[PBE0@PBE] BAl2As3 in P3m1: calculated smallest direct gap = 1.832 eV
[HSE06@PBE] InAl3N4 in Pm, +4.5% biaxial strain in the (001) plane: calculated smallest direct gap = 2.881 eV
[GW (G0W0 from PBE)] YSc2InN4 in P2/m: calculated smallest direct gap = 1.503 eV
[SCAN] LaSnAlTiO6 in F-43m, +2% uniaxial strain along [111]: calculated smallest direct gap = 2.038 eV
[PBE+D4] LiPF6 in R-3, +3% biaxial strain in the (0001) plane: calculated smallest direct gap = 7.597 eV
[GGA-PBEsol] YAl2N3 in Immm: calculated smallest direct gap = 1.916 eV
[GGA-PBE] Pb2 S1 Se1 in P4/mmm: calculated smallest direct gap = 0.364 eV [expt.: PbS0.5Se0.5 (alloy, Fm-3m): band gap 0.33 eV (300 K)]
[GW (G0W0 from PBE)] KNbO3 (potassium niobate) in P4mm, -0.75% [110] uniaxial strain: calculated smallest direct gap = 3.708 eV
[HSE03] InSbSe2Te in R3m, on the lattice of BiSbSe2Te: calculated smallest direct gap = 1.201 eV
[HSE06+D3(BJ)] Ga2AlP2Sb in Imm2: calculated smallest direct gap = 1.464 eV
[SCAN] Ba1 O6 Sr1 Zr2 in P4/mmm, under uniaxial strain of +1.5% in the [100] direction, other dimensions fixed: calculated smallest direct gap = 4.027 eV
[GW (G0W0 from PBE)] cubic calcium fluoride, -1% (111) biaxial strain: calculated smallest direct gap = 11.28 eV [expt.: unstrained CaF2 (Fm-3m): smallest direct gap 12.1 eV (far-UV reflectance)]
[HSE06@PBE] wurtzite-derived zinc silicon nitride: calculated smallest direct gap = 5.199 eV
[HSEsol] Al2 O7 Sc1 Ta1 in Cmmm: calculated smallest direct gap = 3.606 eV
[DFT-LDA] alpha-tin(II) pyrophosphate in P2_1/c: calculated smallest direct gap = 3.229 eV
[optB86b-vdW] Ga4 S1 Se3 in P3m1, -1% (0001) biaxial strain: calculated smallest direct gap = 1.061 eV
[GLLB-SC] CdZnSe2 in P3m1: calculated smallest direct gap = 1.428 eV [expt.: CdZnSe2 (alloy, F-43m): band gap 2.1 eV (experimental value quoted from Adachi's 2009 compilation)]
[HSE] BaMgMoWO8 in I-4: calculated smallest direct gap = 4.705 eV
[r²SCAN] Cl1 I2 Na3 in P-3m1: calculated smallest direct gap = 4.016 eV
[PBE0] AlN (aluminum nitride) in F-43m, -2% (111) biaxial strain: calculated smallest direct gap = 6.252 eV [expt.: AlN (F-43m): smallest direct gap 5.93 eV (film, spectroscopic ellipsometry)]
[GGA-PBEsol] O6 Si1 Sn1 Zn2 in R3, +2.4% (0001) biaxial strain: calculated smallest direct gap = 2.078 eV
[HSE06@PBE] CdCl2 (cadmium chloride) in R-3m, -0.75% [1-100] uniaxial strain: calculated smallest direct gap = 4.927 eV [expt.: unstrained CdCl2 (R-3m): band gap 6.4 eV (single crystal, near-normal-incidence reflectance)]
[GGA-PBE] InGaSeTe, sheet: calculated smallest direct gap = 0.526 eV
[GW (G0W0 from PBE)] N2 Na1 Ta1 in R-3m: calculated smallest direct gap = 2.718 eV
[r2SCAN+rVV10] CrO3 (chromium trioxide) in Ama2: calculated smallest direct gap = 2.259 eV [expt.: optical gap 2.0 eV]
[GGA-PBE] rhombohedral molybdenum disulphide: calculated smallest direct gap = 1.795 eV
[B3LYP] Mo1 S8 W3 in P-6m2: calculated smallest direct gap = 2.498 eV [expt.: Mo0.25W0.75S2 (alloy, P63/mmc): optical gap 1.9 eV (1 layer, reflectance contrast at room temperature)]
[GGA-PBE] K1 La1 O6 Ti2 in P4/mmm: calculated smallest direct gap = 2.107 eV
[GGA-PBE] Ge1 O8 Si2 Zr1 in Pm: calculated smallest direct gap = 1.548 eV
[rSCAN] BiSbS3, sheet, on the lattice of BiSbSe3: calculated smallest direct gap = 1.403 eV
[GGA-PBE] Mg1 S1 Se1 Zn1 in P3m1, ε_biax = +2% in the (0001) plane, all other strains zero: calculated smallest direct gap = 1.553 eV
[HSE] Al1 C2 Sc1 Zn1 in P-4m2, at 4 gigapascals: calculated smallest direct gap = 1.418 eV